Calculated properties

When LiCaN (Pnma, #62) is calculated with HSE06, the calculated band gap Eg is 2.40 eV. We ran r2SCAN+U on Y2Cu2O5 (Pna21) and found that its bulk elastic modulus is 130 GPa. We ran r2SCAN on Fe2Ni7 (P-31m, #162) and found that its volumetric mass density is 8.91 g/cm^3, its energy above the convex hull of competing phases is 79 meV atom⁻¹, its cohesive energy is 4.69 eV/atom and its density of states at the Fermi level is 0.78 per eV per atom. We ran r2SCAN on the (103) surface of LaAg2GaGe (P4/nmm) and found that its surface energy is 1.04 J/m^2. We ran r2SCAN+rVV10 on CuC6H10O4N2·2H2O (P21) and found that its volumetric mass density is 1.93 g/cm^3, its energy above the convex hull of competing phases is 139 meV atom⁻¹ and its cohesive energy is 4.37 eV/atom. When a Na4VO4(101) slab (P-1, #2) is calculated with r2SCAN, the surface energy is 0.55 J/m^2. When Cu4ZrSe4 (P-43m, #215) is calculated with HSE06, the calculated minimum direct energy gap is 2.54 eV and the calculated band gap in the presence of spin-orbit coupling is 2.44 eV. We ran r2SCAN+rVV10 on LiAlGeS4 (I-4, #82) and found that its bulk elastic modulus is 37 GPa. We ran r2SCAN on a ZrNi2Al5(116) slab (I4/mmm, #139) (NM calculation) and found that its surface energy is 1.83 J/m^2. When CdAlSbTe (R3m, #160) is calculated with the Wannier-Mott model (on r2SCAN's masses and permittivity) (remark: by the Wannier-Mott model), the calculated exciton binding energy included in the optical gap is 0.01 eV. We ran G0W0 from r2SCAN (with r2SCAN's spin-orbit coupling added) on alpha-As4S4 and found that its calculated minimum direct band gap (G0W0+SOC) is 3.08 eV and its calculated G₀W₀+SOC gap difference Eg(direct) − Eg(fundamental) is 0.13 eV. When β-MgSO4 is calculated with r2SCAN, the bulk elastic modulus is 77 GPa. Measurements on MgSO4 (Cmcm) find a bulk modulus of 64.11 GPa (neutron powder diffraction to 6.4 GPa at room temperature). When Cd4TeSeS2 (I-42m, #121) is calculated with derived from G0W0 from HSE06, the ΔEg (G₀W₀ − HSE06) is 0.45 eV. When LaPdBi (F-43m) is calculated with HSE06, the calculated minimum direct energy gap is 0.96 eV. When Ge3Te4 (R-3m, #166) is calculated with HSE06, the calculated band gap Eg is 0.00 eV. We ran r2SCAN+U+rVV10 on YMoO3 (Pnma, #62) and found that its bulk elastic modulus is 190 GPa. We ran r2SCAN+rVV10 on SiTe (R3m) and found that its E_f is 0.23 eV/atom. We ran HSE06 on NiVO4 (Cmcm, #63) and found that its E_f is -1.75 eV/atom. When Mg2Ti5C3 (R-3m, #166) is calculated with PBEsol, the E_f is -0.60 eV/atom. When Th2Cu2Pb (P4/mbm, #127) is calculated with the RPA on the volume (on r2SCAN's orbitals), the equilibrium volume V0 within the random phase approximation (RPA) is 23.25 Å³/atom. We ran PBEsol on a Ti3NbIn2N2(01-11) slab (P3m1, #156) and found that its surface energy is 1.81 J/m^2. When a CaV2O6(111) slab (C2/m, #12) is calculated with r2SCAN, the surface energy is 0.50 J/m^2. When Zn4BeS5 (I-4m2, #119) is calculated with r2SCAN, the bulk elastic modulus is 82 GPa. When FeSeO4 (Cmcm, #63) is calculated with HSE06, the calculated minimum direct energy gap is 2.90 eV, the volumetric mass density is 4.29 g/cm^3 and the energy above the convex hull of competing phases is 85 meV atom⁻¹.